Simulation summary

Q: What does r2SCAN+D4 give for ordered Ga₀.₈Al₀.₂P₀.₆As₀.₄ (R3m)?
A: The calculated widest DOS gap near the Fermi level EF is 1.652 eV and the calculated E_LUMO − E_HOMO is 1.652 eV.

Q: What does HSE06 give for a neutral Cd-on-Sn antisite in Pb₃CdSn₂S₆ (P-1) (supercell size: 36 atoms)?
A: The calculated widest DOS gap near the Fermi level EF is 0.819 eV and the calculated E_LUMO − E_HOMO is 0.819 eV.

Q: What does LDA give for a neutral Se vacancy in CsHSe (P-1) (supercell size: 36 atoms)?
A: The calculated widest DOS gap near the Fermi level EF is 2.332 eV and the calculated E_LUMO − E_HOMO is 2.332 eV.

Task: estimate the HSE06 result for S replacing Se in YSeF (Pnma) (sublattice concentration 1/8).
Answer: calculated widest DOS gap near the Fermi level EF 3.403 eV and calculated E_LUMO − E_HOMO 3.403 eV

Task: estimate the HSE06 result for a neutral H vacancy in NaMgIrH6 (F-43m) (36-atom cell).
Answer: calculated widest DOS gap near the Fermi level EF 1.430 eV, calculated E_LUMO − E_HOMO 1.079 eV, net magnetic moment of the simulation cell (spin only) 1 μB and maximum local spin moment 0.357 μB

Q: What does r2SCAN give for P replacing C (site 2 of 4) in ordered Sn₀.₁₂₅Si₀.₈₇₅C (Fmm2) (x_P = 12.5%)?
A: The calculated widest DOS gap near the Fermi level EF is 1.179 eV and the calculated E_LUMO − E_HOMO is 0.000 eV.

Q: What does HSE06 give for Al replacing Nb in scheelite LaNbO₄ (sublattice concentration 1/8) (remark: doubtful: the run may have ended in a false, metastable or unconverged electronic or spin state)?
A: The calculated widest DOS gap near the Fermi level EF is 4.066 eV and the calculated E_LUMO − E_HOMO is 0.000 eV.
Measurements on LaNbO4 (C2/c) find an optical gap of 4.35 eV (from a fit that allows for excitons, at an unstated temperature, by diffuse reflectance, on a powder).

Task: estimate the HSE06 result for a neutral Mo vacancy in a sheet of MnTeMoO₆ (supercell size: 36 atoms).
Answer: calculated widest DOS gap near the Fermi level EF 2.268 eV, calculated E_LUMO − E_HOMO 2.268 eV, net magnetic moment of the simulation cell (spin only) 20 μB and maximum local spin moment 4.385 μB